Simulation summary

HSE06 run on TaNbSi3C5 [P3m1], at 6 GPa (remark: doubtful: the average over energy may be far from the value at the Fermi level itself, and can even change the other way) finished: average DOS within approximately ±0.2 eV of the Fermi level = 0.255 states/eV per atom
HSE06 run on BaCoIrO6 [P312] finished: formation energy = -1.24 eV atom⁻¹
HSE06 run on InLaPt2Al2 [P-3m1] finished: bulk elastic modulus = 108 GPa
HSE06 run on PtAl6 [C2/m] (remark: without LO-TO splitting) finished: highest phonon wavenumber at q = 0 (without LO–TO splitting) = 365 cm⁻¹
r2SCAN run on Sr2AgO2Br [R-3m] finished: static dielectric constant ε0 = 7.1
PET-OMat-S (machine-learned potential) run on HfAu3S4 [P-43m] finished: aggregate compressional wave velocity VP = 2.762 km s⁻¹, transverse acoustic velocity vT in polycrystalline form = 1.533 km s⁻¹, Debye temperature (elastic) = 169.3 K
r2SCAN run on CsLiAuBi [Ama2] finished: computed energy band gap = 0.44 eV
r2SCAN run on SnSSe [I4_1md], under uniaxial strain of +1% in the [110] direction finished: cell volume per atom = 25.5 Å3/atom
PBEsol run on gray tin (Sn), (111)-plane biaxial strain: +2% finished: average DOS within approximately ±0.2 eV of the Fermi level = 0.089 states/eV per atom, elastic strain energy = 6.445 meV per atom, half-trace of the in-plane stress tensor (compression negative) = 1.594 GPa
r2SCAN+rVV10 run on LaNiAuGa [R3m] finished: cell volume per atom = 20.2 Å3/atom
r2SCAN run on Cu2Ag5 [C2/m], on the lattice of Pt2Ag5 finished: frequency of the lowest Γ-point optical mode (negative values denote imaginary frequencies) = 56.14 cm⁻¹
rVV10 run on VN2F4 [P-1] (remark: without LO-TO splitting) finished: highest phonon wavenumber at q = 0 (without LO–TO splitting) = 2321 cm⁻¹
r2SCAN-L run on Hf4CN3 [P-3m1] finished: average DOS within approximately ±0.2 eV of the Fermi level = 0.232 states/eV per atom
rVV10 run on ordered Zr0.5Ti0.5Te3 [Pm] finished: average DOS within approximately ±0.4 eV of the Fermi level = 0.365 states/eV per atom, shear modulus (VRH average) = 15.17 GPa, E_VRH = 39.74 GPa, highest phonon frequency at q = 0 for the cell used in the calculation = 234.0 cm⁻¹, excess enthalpy over a mechanical mixture of P21/m ZrTe3 and P21/m TiTe3 = 5.262 meV per atom, Poisson's ratio (Voigt–Reuss–Hill average) = 0.310
PBEsol+DMFT run on NiO [R-3m], under uniaxial strain of -3% in the [1-100] direction finished: computed energy band gap = 4.56 eV [lab value: unstrained NiO (R-3m): band gap = 3.5 eV (4 K, optical reflectivity)]
vdW-DF-C09 run on Nb2CrCu [Fm-3m] (remark: doubtful) finished: ⟨vF⟩ = 3.508 10⁵ m/s
r2SCAN run on MoZnSb [I4mm] finished: formation energy = 0.18 eV atom⁻¹
PBEsol run on ZnCd2HgS3Se [Pm] finished: cell volume per atom = 24.2 Å3/atom
PBEsol run on WCo2Cu [I4/mmm] finished: cell volume per atom = 11.6 Å3/atom
PBEsol run on ordered Sn0.2Si0.8C [I-4m2] finished: formation energy = 0.00 eV atom⁻¹
r2SCAN run on antifluorite Sr2Si, (001)-plane biaxial strain: -0.8% finished: cell volume per atom = 36.5 Å3/atom [lab value: unstrained Sr2Si (Pnma): volume = 33.35 Å³/atom (diffraction)]
PET-OMAD-S (machine-learned potential) run on NbZr5C6 [P-3m1], same cell size and shape as NbTi5C6 finished: frequency of the lowest Γ-point optical mode (negative values denote imaginary frequencies) = 138.9 cm⁻¹
PBEsol+D3(BJ) run on wurtzite CdSe [P63mc], +1% biaxial strain in the (10-10) plane finished: cell volume per atom = 27.6 Å3/atom [lab value: unstrained CdSe (P63mc): volume = 28.05 Å³/atom (diffraction)]
PBEsol run on HgZnSi2P4 [I-4] finished: frequency of the lowest Γ-point optical mode (negative values denote imaginary frequencies) = 65.61 cm⁻¹, one-third of the trace of the high-frequency dielectric tensor = 12.34, orientation-averaged phonon thermal conductivity at room temperature = 9.415 W/m-K, 300 K lattice thermal conductivity (LTC) transverse to the c axis = 9.917 W/m-K, lattice contribution to the c-axis thermal conductivity at room temperature = 8.410 W/m-K, average lattice thermal conductivity of the isotopically pure crystal at room temperature = 9.624 W/m-K
r2SCAN run on InSc [P4/mmm] finished: cell volume per atom = 22.3 Å3/atom
PBEsol run on Sr4S3O [C2/m] finished: mh* (harmonic average over directions) = 0.494 m₀, shear modulus (VRH average) = 25.83 GPa, E_VRH = 66.97 GPa, Poisson's ratio (Voigt–Reuss–Hill average) = 0.297, aggregate compressional wave velocity VP = 4.722 km s⁻¹
BLYP run on Sr2AuO2Br [R-3m], on the lattice of Ba2AuO2Br finished: computed smallest valence-to-conduction band gap at the same k-point = 2.795 eV
PBEsol run on ordered Mg0.6Zn0.4O [Immm], at 2 gigapascals finished: frequency of the lowest Γ-point optical mode (negative values denote imaginary frequencies) = 130.0 cm⁻¹, orientation-averaged phonon thermal conductivity at room temperature = 13.37 W/m-K, average lattice thermal conductivity of the isotopically pure crystal at room temperature = 13.63 W/m-K
PBEsol run on Cd2SePo [I-42d] finished: shear modulus (VRH average) = 12.70 GPa, E_VRH = 34.70 GPa, elastic modulus C11 = 53.67 GPa, elastic modulus C12 = 37.91 GPa, elastic modulus C13 = 38.10 GPa, elastic modulus C33 = 52.79 GPa
r2SCAN run on Na3H2F [Immm] finished: frequency of the lowest Γ-point optical mode (negative values denote imaginary frequencies) = 151.7 cm⁻¹, one-third of the trace of the high-frequency dielectric tensor = 2.440, mean long-wavelength refractive index = 1.562
MACE-MPA-0+D3(BJ) (machine-learned potential) run on InClBr2 [Cm] finished: cell volume per atom = 30.0 Å3/atom
GW (G₀W₀@HSE06) run on TlCu2InCl6 [R-3], at 1 GPa finished: computed smallest valence-to-conduction band gap at the same k-point = 3.637 eV